Simulation summary

Compound & Symmetry & System & Method & Remark & Calculated energy band gap [eV] & observed \\
\hline
delafossite YCuO2 & R-3m & +2.4% biaxial strain in the (10-10) plane & HSE06 & - & 3.87 & unstrained YCuO2 (phase not stated): optical gap 3.5 eV \\
TaNbSe & I4mm & - & HSE06+D3(BJ) & - & 0.00 & - \\
BrCdCl2Cs & P4/mmm & - & HSE06 & - & 2.54 & - \\
B2Ba2MnO6 & C2/m & AFM, alternating (001) planes & DD-RSH-CAM & - & 7.11 & - \\
FeNi3PdPt3 & P4mm & - & r²SCAN & - & 0.00 & - \\
3R-MoSe2 & R3m & -2% uniaxial strain along [0001] & vdW-DF-cx & - & 0.86 & MoSe2 (R3m): optical gap 1.54 eV (nanostructure, 1 layer, photoluminescence) \\
F3PS & Pmn2_1 & P = 2 GPa & LDA & - & 4.30 & - \\
Br4Cs2I2Ta & I4/mmm & - & GGA-PBEsol & - & 0.00 & - \\
SiTa2 & I4/mcm & - & rev-vdW-DF2 & - & 0.00 & band gap 0 eV (metallic, no gap) \\
Co4MoNi2W & Cmmm & -1.2% isotropic strain within the (010) plane & HSE12+SOC & - & 0.00 & - \\
Ni7Ta & Fm-3m & +3% uniaxial deformation along [110] & PBEsol+SOC & - & 0.00 & - \\
MoSe2Te4Ti2 & P3m1 & lattice parameters set to W2MoSe2Te4 values & rVV10 & - & 0.00 & - \\
BaPtS6Te & P-31m & - & r²SCAN & - & 0.00 & - \\
Ge2O7ScY & C2 & - & HSE06 & - & 5.92 & - \\
Al7CoNb2Ti2 & Imm2 & - & PBEsol+DMFT & - & 0.00 & - \\
HfSe6Ti2 & C2/m & - & r2SCAN-L & - & 0.00 & - \\
CuGa4Ir3La2 & P-4m2 & +1% isotropic strain within the (110) plane & optB88-vdW & - & 0.00 & - \\
BaGe4O9 & P321 & +0.8% isotropic strain within the (11-20) plane & HSE03 & - & 4.89 & - \\
Ag3AsSe3 & R3c & +0.75% biaxial strain in the (0001) plane & vdW-DF & - & 1.00 & - \\
tetragonal O3SrTi & - & +1.5% isotropic strain within the (110) plane & WC & - & 1.80 & unstrained O3SrTi (I4/mcm): band gap 3.2 eV (single crystal, 4.2 K, spectroscopic ellipsometry) \\
OTe5Zn6 & I222 & - & GGA-PBEsol & - & 0.00 & - \\
Hf2MoSe4Te2 & P-6m2 & lattice parameters set to W2MoSe4Te2 values & HSE06 & - & 0.00 & - \\
MoS2Se2Te2W2 & P3m1 & -1.5% isotropic strain within the (0001) plane & LDA & doubtful: the gap is so narrow that the bands may be crossed or inverted & 0.10 & - \\
AsHSr & R3m & -1.5% isotropic strain within the (0001) plane & B1WC & - & 1.32 & - \\
GaInSSe & R3m & +0.8% isotropic strain within the (0001) plane & HSE06+D3 & - & 1.42 & - \\
La2LuSn2 & Immm & - & r2SCAN+D3(BJ)-ATM & - & 0.00 & - \\
Cd4GeHfO8 & C2/m & lattice parameters set to Zn4HfGeO8 values & r²SCAN & - & 1.58 & - \\
CaIrLaZn & Amm2 & ε = -2.25% along [001], all other strain components zero & r2SCAN+SOC & - & 0.00 & - \\
MoNiO4 & Cmcm & parallel spins & HSE06 & - & 3.82 & MoNiO4 (C2/m): band gap 2.2 eV \\
GeO4Ti & Cmmm & lattice parameters set to SnGeO4 values & r²SCAN & - & 1.38 & - \\
C6H8N2O2Se & P2_1/c & lattice parameters set to C6H8N2O2S values & rVV10 & - & 2.46 & - \\
BCoCu2Mg & P4/mmm & - & BEEF-vdW & - & 0.00 & - \\